Q: What does PBEsol give for the cubic NiH (001) surface (space group Fm-3m) (11.0 Å thick)?
A: The separation of the film's two opposite outermost atomic planes is 9.526 Å and the smallest interatomic separation is 1.751 Å.

Task: estimate the PBE result for the (010) surface of InGaPAs (space group Cm) (4.1 Å film).
Answer: ionization energy 5.29 eV

Task: estimate the MACE-MPA-0 (machine-learned potential) result for trigonal Ge3SSeTe (space group P3m1).
Answer: incompressibility 30 GPa

Q: What does r²SCAN+D3(BJ) give for a 2D slab of rhombohedral BiSbTe3 (space group R3m) (number of layers: 2) (remark: doubtful)?
A: The ionization energy is 5.11 eV.

Q: What does PBE give for the monoclinic Fe2CoNi3 (100) surface (space group C2) (6.1 Å thick)?
A: The surface energy σ is 2.03 J m-2.

Q: What does GLLB-SC give for tetragonal ZrTiO4 (space group I-4m2)?
A: The calculated energy gap is 4.41 eV.
When ZrTiO4 (alloy, Pbcn) is measured, the band gap is 3.65 eV (diffuse reflectance at room temperature).

Task: estimate the HSE06 result for Hf substituting for Sn in a sheet of TiSn2S6 (1 in 6) (remark: doubtful: the step to a band edge, which was taken from another method's bands, may not hold here).
Answer: electron affinity 5.47 eV

Task: estimate the PBE result for tetragonal CoNiSi4 (space group P4/mmm).
Answer: average DOS within approximately ±0.4 eV of the Fermi level 0.204 states/eV per atom

Q: What does PBE give for GeCSi6 (space group R3)?
A: The a is 8.949 Å and the lattice constant c is 5.551 Å.

Q: What does PBE give for a neutral tungsten vacancy defect in a sheet of WSSe (calculated in a cell of 36 atoms) (remark: doubtful)?
A: The ionization energy is 4.94 eV.

Task: estimate the PBEsol result for the tetragonal Ta2W2TiC5 (110) surface (space group I4/mmm) (4.4 Å thick).
Answer: surface energy σ 1.70 J m-2

Task: estimate the PBEsol result for Sb substituting for Si in 3R-CaSi2 (space group R-3m) (under -1.2% of biaxial strain in the (0001) plane, 6.25% Sb).
Answer: average DOS within approximately ±0.4 eV of the Fermi level 0.288 states/eV per atom